1. B2 RhY (space group Pm-3m): DFT-LDA mean atomic volume 18.8 Å^3/atom [expt.: volume = 19.77 Å³/atom (diffraction)]